Au1 In2 Ni1 (P-3m1, No. 164) | PET-OMat-S (machine-learned potential) | volume 20.4 Å³/atom
Al3 As6 In4 P1 (R3m, No. 160) | r2SCAN+D3(BJ) | volume 25.2 Å³/atom
Al2 O11 Si1 Sn3 (P1, No. 1) | HSE06+D3(BJ) | volume 14.1 Å³/atom
CoNiSi2 (Pmc21) | GGA-PBEsol | volume 11.6 Å³/atom
Al5 Ga1 P6 (P-4m2, No. 115), P = 4 GPa | DFT-LDA | volume 19.3 Å³/atom
Al2 In2 P3 Sb1 (Pmm2, No. 25) | PET-OMat-S (machine-learned potential) | volume 25.5 Å³/atom
N6 Ti1 Zr5 (P4/mmm, No. 123) | GGA-PBEsol | volume 11.4 Å³/atom
Hf1 Zn2 (P-3m1, No. 164) | WC | volume 15.8 Å³/atom; vs lab value: Hf1 Zn2 (Fd-3m): volume 16.34 Å³/atom (diffraction)
Al1 Sc3 Si2 (Immm, No. 71) | optPBE-vdW | volume 19.0 Å³/atom
Ga3 In1 P3 Sb1 (P3m1, No. 156), (11-20)-plane biaxial strain: -1.6% | GGA-PBEsol | volume 23.0 Å³/atom
Cr1 Mo1 (Fd-3m, No. 227) | r2SCAN meta-GGA | volume 13.6 Å³/atom
Au3 Rh1 Ta4 (I4/mmm, No. 139) | SevenNet-0 (machine-learned potential) (remark: doubtful: it relaxed to a cell whose proportions differ from the given one's by over 8%) | volume 17.4 Å³/atom
Ta3NbNi4Ga4 (P-43m) | SevenNet-l3i5 (machine-learned potential) | volume 15.7 Å³/atom
Au1 Ca2 P2 Pt1 (P-6m2, No. 187), (001)-plane biaxial strain: +1.5% | HSE06 hybrid DFT | volume 20.9 Å³/atom
Ga1 N2 Sc1 (R-3m, No. 166) | r2SCAN meta-GGA | volume 10.4 Å³/atom
C2 Ge1 Si1 (P-4m2, No. 115) | GGA-PBEsol | volume 11.1 Å³/atom
Mg1 Pd2 Pt1 (P4/mmm, No. 123), (001)-plane biaxial strain: +1% | PET-OMat-S (machine-learned potential) | volume 15.6 Å³/atom
Ag1 Au5 Ga1 (P4/mmm, No. 123) | GGA-PBEsol | volume 17.5 Å³/atom
Fe1 Ga5 Hf1 (P4/mmm, No. 123), -1.2% [100] uniaxial strain | HSE06 hybrid DFT | volume 15.7 Å³/atom
CrAs2 (chromium diarsenide) (C2/m, No. 12), +3% [001] uniaxial strain | HSEsol | volume 14.5 Å³/atom
N2 O1 Ti2 (I4/mmm, No. 139) | DFT-LDA | volume 13.7 Å³/atom
Ge5 S1 Se1 Te3 (Cm, No. 8), (001)-plane biaxial strain: +2% | GGA-PBEsol | volume 24.6 Å³/atom
Ca2GaIO6 (R3) | HSE06 hybrid DFT | volume 15.0 Å³/atom
C1 Ge5 (P3m1, No. 156) | PET-OMat-S (machine-learned potential) | volume 19.9 Å³/atom